r2SCAN+D3(BJ) gives a 2D form of CeH2P2O6 (space group P-3m1) (3 layers) an energy of cleavage of 0.29 J/m².
LDA predicts that Ge substituting for Si in YMo2Si2C (space group P4/mmm) (1 in 16) has a density of states within about 0.4 eV of the Fermi energy of 0.550 states/eV per atom.
PET-OMat-S (machine-learned potential) predicts that the (110) surface of Ru2AgCu3 (space group Amm2) (4.4 Å film) has a surface energy per unit area of 1.18 J/m².
Measurements on Cu2MnGeS4 (Pmn21) find an ordered moment of 4.3 μB (for Mn, neutron diffraction). vdW-DF predicts that Cu2MnGeS4 (space group Pmn21) has a maximum atom-resolved spin moment of 4.287 μB.
HSE06 predicts that the point defect V_{Ga}× (site 2 of 4) in Sc2TiGa9 (space group P4/mmm) (24-atom cell) has a density of states within about 0.4 eV of the Fermi energy of 0.295 states/eV per atom.
HSE06 predicts that Mg9In4 (space group I4/m) has a density of states within about 0.4 eV of the Fermi energy of 0.337 states/eV per atom.
r2SCAN gives the point defect Nb_{Rh} in L12 TaRh3 (1 in 24) a density of states within about 0.4 eV of the Fermi energy of 0.591 states/eV per atom.
PBEsol gives Pd substituting for Cu in Ca4Cu (space group Pm-3m) (1 in 8) (remark: doubtful) an energy of substitution of -1.54 eV.
r2SCAN predicts that a (10-10)-oriented Hf2Pd3In surface (space group P-3m1) (4.0 Å film) has a surface energy per unit area of 1.59 J/m².
LDA gives HfZrTiSnS8 (space group P2/m) (remark: doubtful: it includes the strain energy of another functional's geometry) an E_form of -1.29 eV/atom.
HSE06 gives a (11-20)-oriented film of LiCeCu2P2 (about 8 Å thick, with Y for the outermost Ce) (remark: doubtful) a conduction band minimum below the vacuum level of 3.53 eV.
r2SCAN gives the point defect V_{Hf}× in CuBiHfS4 (space group Imma) (28-atom cell) (remark: doubtful: the moment doesn't fit the electron count, so bands are partly filled on this k-mesh) a cell spin magnetic moment of 1.791 μB and a maximum atom-resolved spin moment of 0.178 μB.
PBEsol predicts that the point defect V_{W}× (site 4 of 4) in TiW7 (space group P4/mmm) (32-atom cell, Ti-rich) has a formation energy of 3.93 eV.
r2SCAN gives potassium hexafluoroosmate(V) (KOsF6) (space group R-3) a theoretical E_gap of 2.02 eV.
r2SCAN gives a (11-20)-oriented YGaSe2 surface (space group R-3m) (10.1 Å film) a surface energy per unit area of 0.70 J/m².
HSE06 predicts that Hf4SiP (space group P4/mcc) has a density of states within about 0.4 eV of the Fermi energy of 0.290 states/eV per atom.